Computed values

Rh5NiAl4 (P4/mmm), (110) surface, 8.4 Å film by r²SCAN+rVV10 (remark: doubtful: it includes the strain energy of another functional's geometry) => surface energy γ 2.4 J/m²
Mg-Rh-Ag compound Mg6RhAg (C2/m) by r²SCAN => density of states within about 0.4 eV of the Fermi energy 0.326 states/eV per atom
Mn-Fe-Co compound MnFe4Co (P3m1), (11-20) surface plane, 6.1 Å film by MEAM (force field) => surface energy γ 2.2 J/m²
HfTe5 (Cmcm), Ta substituting for Hf, 1 in 6 by r²SCAN (remark: doubtful: it includes the strain energy of another functional's geometry) => ΔE_sub 2.0 eV
CaMgP (I4/mmm), In substituting for Mg, 1 in 10 by GGA-PBEsol => ΔE_sub 0.6 eV
YClBr2 (C2/m), free-standing 2D crystal, 2 layers by optPBE-vdW => ionization potential 7.7 eV
Mg4Pt2PdAg (R-3m), (11-20) surface, 11.2 Å film by GGA-PBEsol => density of states within about 0.2 eV of the Fermi energy 0.365 states/eV per atom
Al3InAs2Sb2 (R3m) by GGA-PBEsol => conduction-band effective mass 0.07 m_e
Hf4CuGaC2 (hafnium copper gallium carbide) (P-6m2), point defect Zn_Cu, 1 in 4 by HSE06 (remark: doubtful: it includes the strain energy of another functional's geometry) => ΔE_sub -0.5 eV
Ni8Sb (I4/mmm), (001) surface, 7.2 Å film by r²SCAN+rVV10 (remark: doubtful: it includes the strain energy of another functional's geometry) => surface energy γ 2.4 J/m²
TiPtSi2 (titanium platinum silicide) (Pmn21), (010) surface plane, 5.6 Å film by r²SCAN => nearest-neighbor distance averaged over all atoms 2.467 angstrom, geometric slab thickness excluding atomic radii 4.402 angstrom, min. internuclear distance 2.372 angstrom
Ag-Ga compound AgGa6 (P4/mmm), point defect Al_Ga (12-fold site), 1 in 24 by r²SCAN => density of states within about 0.4 eV of the Fermi energy 0.343 states/eV per atom
Sr2CaI6 (strontium calcium iodide), neutral point defect V_I (next to 3 Sr) in a sheet, 45-atom cell by HSE06 => calculated widest DOS gap near the Fermi level E_F 3.298 eV, calculated energy gap between occupied and unoccupied states 1.484 eV, net spin magnetisation per cell 1 Bohr magnetons, largest single-site spin moment (m_max) 0.068 Bohr magnetons
Ca-La-Zn compound CaLaZn (I4mm) by GGA-PBEsol => bulk modulus B_0 32 GPa
antiperovskite SnSr3O (Pm-3m), point defect As_Sn, 1 in 7 by r²SCAN => ΔE_sub -0.1 eV
zinc telluride(110) slab, 8.6 Å film by LAK => ionization potential 5.4 eV [experiment: ionisation energy 5.76 eV ((110) face)]
L11 CuPt (R-3m), point defect Bi_Cu, 1 in 16 by GGA-PBEsol => density of states within about 0.4 eV of the Fermi energy 0.506 states/eV per atom
chromium dinitride (P-6m2), neutral point defect N_i, 36-atom cell, N-rich by r²SCAN (remark: doubtful) => formation energy 7.6 eV
CrIr2Rh (Ama2), Fe substituting for Rh, 1 in 8 by SevenNet-l3i5 (machine-learned potential) => ΔE_sub 0.4 eV
V-W-Al compound VWAl (P3m1) by GGA-PBEsol => θ_D from the mean sound velocity 410.6 K
Ti-Cr-Mn-Al compound TiCrMnAl (F-43m) by HSE06 (remark: doubtful) => density of states within about 0.2 eV of the Fermi energy 0.378 states/eV per atom, spin polarization ratio near the Fermi energy -61.88 %, largest single-site spin moment (m_max) 3.205 Bohr magnetons
Hf-Zr-Ni-Bi compound HfZr2Ni4Bi4 (Fmm2) by r²SCAN => calculated widest DOS gap near the Fermi level E_F 0.504 eV, calculated energy gap between occupied and unoccupied states 0.504 eV
Cs2NaWF6 (cesium sodium tungsten fluoride) (Fm-3m), point defect Rb_Cs, 1 in 6 by r²SCAN (remark: doubtful: the average over energy may be far from the value at the Fermi level itself, and can even change the other way) => density of states within about 0.4 eV of the Fermi energy 0.834 states/eV per atom
BaSrSi (barium strontium silicide) (F-43m), (110) surface plane, 13.6 Å film by MS-B86bl => E_vac − E_CBM 2.2 eV